First-principles data

Task: estimate the GGA-PBEsol result for Ga₂AlBP₄ (space group No. 38) (remark: without LO-TO splitting).
Answer: maximum zone-center phonon frequency (no LO-TO splitting) 616 cm-1

Task: estimate the r2SCAN+SOC result for Ga₄Bi₂AsSb (space group No. 156) (remark: doubtful: the gap is so narrow that the bands may be crossed or inverted).
Answer: calculated direct gap E_g,dir 0.038 eV

Q: What does HSE give for Ca₂MgNi₂ (space group No. 71) (remark: without LO-TO splitting)?
A: The maximum zone-center phonon frequency (no LO-TO splitting) is 246 cm-1.

Q: What does GGA-PBEsol give for CdZn₆Se₇ (space group No. 160)?
A: The electron effective mass m* is 0.08 mₑ.

Q: What does HSE give for Ga₂Al₄N₃As₃ (space group No. 8) (under uniaxial strain of -0.8% in the [100] direction)?
A: The V/N is 16.0 Å³/atom.

Q: What does GGA-PBEsol give for InTiAl₂Sb₄ (space group No. 82) (remark: doubtful)?
A: The electronic DOS in a window of about ±0.2 eV centered on the Fermi energy is 0.441 states/eV per atom.

Q: What does BEEF-vdW give for Mg2ScNbO6 (space group Fm-3m)?
A: The lowest optical phonon frequency at Γ (imaginary shown as negative) is -309.9 cm-1.

Task: estimate the HISS result for SbAlF₆ (space group No. 148).
Answer: calculated direct gap E_g,dir 6.692 eV

Q: What does MACE-MPA-0 (machine-learned potential) give for Ce2O2Se (space group P-3m1)?
A: The V/N is 19.3 Å³/atom.

Q: What does GGA-PBEsol give for ordered SrSe₀.₂₅S₀.₇₅ (space group No. 65) (remark: doubtful)?
A: The electron effective mass m* is 0.39 mₑ.

Q: What does r²SCAN give for CaVO₂ (space group No. 166) (remark: not the ground state)?
A: The magnetic moment per atom is 0.75 μ_B/atom.

Task: estimate the HSE12s result for V₃Mo₃Ge₂Si (space group No. 189).
Answer: V/N 14.1 Å³/atom

Task: estimate the rVV10 result for NbSiSe (space group P4/nmm).
Answer: electronic DOS in a window of about ±0.4 eV centered on the Fermi energy 0.469 states/eV per atom

Task: estimate the MACE-MPA-0 (machine-learned potential) result for KAgZn3O4 (space group Cm).
Answer: V/N 14.3 Å³/atom

Task: estimate the r²SCAN result for Ti₂H (space group No. 12).
Answer: theoretical density 4.512 g cm⁻³, mean nearest-neighbour distance 2.092 Å, lattice parameter a 5.069 Å, b-axis lattice constant 2.926 Å, cell length c 5.088 Å and β angle of the conventional unit cell 109.4 deg

Q: What does HSE give for defect stannite ZnGa2Se4 (space group I-42m) (on the lattice of ZnAl2Se4)?
A: The calculated bandgap energy is 2.13 eV.
Experiment gives unstrained ZnGa2Se4 (defective stannite, I-42m) a band gap of 2.32 eV (single crystal, 298 K, optical absorption).